1. Zr$_{2}$IrCo$_{3}$ (space group No. 166): r²SCAN volume 14.2 Å³ per atom
2. alpha-strontium metasilicate (space group No. 15), ε$_{biax}$ = -0.5% in the (010) plane: r²SCAN lattice constant a 12.29 Å, lattice constant b 7.193 Å, lattice constant c 10.86 Å, density 3.654 g/cm³, mean distance to the nearest neighbour 1.782 Å, shortest distance from Si to its first shell of neighbours 1.592 Å [measured: SrSiO3 (C2/c): a = 12.305, b = 7.129, c = 10.861 Å (single crystal, single-crystal diffraction, on the paper's own axes); unstrained SrSiO3 (monoclinic, C2/c): density = 3.65 g/cm³]